{"formula": "NbTaAsP", "sg": "Pmm2", "case": "under biaxial strain of -3% in the (001) plane, other dimensions fixed", "xc": "SCAN", "theoretical E_g [eV]": 0.0}
{"formula": "HfSiC2", "sg": "Cm", "xc": "PET-OMAD-S (machine-learned potential)", "E_f [eV per atom]": -0.1}
{"formula": "SnInCuMg", "sg": "P3m1", "xc": "PET-MAD-S 1.6 (machine-learned potential)", "bulk modulus B_0 [GPa]": 56}
{"formula": "LaLuO3", "sg": "Pnma", "case": "-1% uniaxial strain along [100]", "xc": "r2SCAN meta-GGA", "lowest optical-branch frequency at the BZ center (negative for an imaginary mode) [cm⁻¹]": 75.43, "average electronic part of the relative permittivity": 4.362, "directionally averaged long-wavelength refractive index": 2.089}
{"formula": "Al6RhGe2", "sg": "P-62m", "xc": "DFT (PBEsol)", "bulk modulus B_0 [GPa]": 99}
{"formula": "HfNbSnC", "sg": "P-3m1", "xc": "MS-PBEl", "E_f [eV per atom]": -0.7}
{"formula": "A15 PtV3", "xc": "HSE06 hybrid DFT", "V/N [A^3/atom]": 14, "measured": "volume 13.95 Å³/atom (diffraction)"}
{"formula": "stannite Cu2ZnGeS4", "sg": "I-42m", "case": "-1% biaxial strain in the (001) plane", "xc": "DFT (PBEsol)", "remark": "without LO-TO splitting", "highest optical phonon frequency at Γ [cm⁻¹]": 373}